Formula	Space group	System	Method	Result	experimental value
cubic Ti2FeRh	Fm-3m	-	GGA-PBEsol	density 7.820 g/cm³; mean distance to the nearest neighbour 2.599 Å; lattice constant a 6.001 Å; mean distance from Rh to its 8 nearest neighbours 2.599 Å	-
monoclinic RbScSeS	Pc	superlattice with 2/2 periodicity	HSE	density 3.853 g/cm³; mean distance to the nearest neighbour 2.807 Å; lattice constant a 8.125 Å; lattice constant b 7.858 Å; lattice constant c 6.787 Å; β of the conventional cell 106.1 °	-
orthorhombic In3Ga3As2Sb4	C222	superlattice with 2/2 periodicity	r²SCAN	density 6.875 g/cm³; mean distance to the nearest neighbour 2.792 Å; lattice constant a 3.135 Å; lattice constant b 23.34 Å; lattice constant c 15.72 Å; mean distance from Ga to its 6 nearest neighbours 2.902 Å	-
IrIn2Sn2	P4/nbm	2 + 2 superlattice	GGA-PBEsol	density 9.436 g/cm³; mean distance to the nearest neighbour 2.725 Å; lattice constant a 6.241 Å; lattice constant c 11.91 Å; mean distance from Sn to its 9 nearest neighbours 3.087 Å; mean distance from In to its 9 nearest neighbours 3.110 Å	-
TaIr2Co	Ama2	-	r²SCAN	density 18.51 g/cm³; mean distance to the nearest neighbour 2.618 Å; lattice constant a 4.379 Å; lattice constant b 9.454 Å; lattice constant c 5.411 Å; mean distance from Ta to its 12 nearest neighbours 2.719 Å	-
2H-Au	-	-	r²SCAN	density 18.58 g/cm³; mean distance to the nearest neighbour 2.896 Å; lattice constant a 2.896 Å; lattice constant c 4.846 Å; mean distance from Au to its 12 nearest neighbours 2.920 Å	a = 2.9, c = 4.88 Å (diffraction); Au (native gold, Fm-3m): density = 19.3 g/cm³
orthorhombic Sn3SSeTe	Imm2	-	r²SCAN	density 5.743 g/cm³; mean distance to the nearest neighbour 2.864 Å; lattice constant a 4.247 Å; lattice constant b 6.123 Å; lattice constant c 13.23 Å; mean distance from Sn to its 6 nearest neighbours 3.073 Å	-
D03 Fe3Al	-	-	GGA-PBEsol	density 7.120 g/cm³; mean distance to the nearest neighbour 2.451 Å; lattice constant a 5.661 Å; mean distance from Al to its 8 nearest neighbours 2.451 Å	density = 6720 kg/m³, or 6.72 g/cm³ (DO3, nominal Fe3Al, alloy listed with about 2.5 wt% Cr and 1 wt% Nb), a = 5.792 Å (BiF3 type (D03))
Mg2CoCd3	R-3m	-	GGA-PBEsol	density 6.542 g/cm³; mean distance to the nearest neighbour 2.793 Å; lattice constant a 5.524 Å; lattice constant c 12.82 Å; mean distance from Cd to its 6 nearest neighbours 2.730 Å	-
Co4Fe2AlGa	Pmmn	2 + 2 superlattice	GGA-PBEsol	density 8.271 g/cm³; mean distance to the nearest neighbour 2.432 Å; lattice constant a 3.980 Å; lattice constant b 5.625 Å; lattice constant c 7.965 Å; mean distance from Al to its 8 nearest neighbours 2.436 Å	-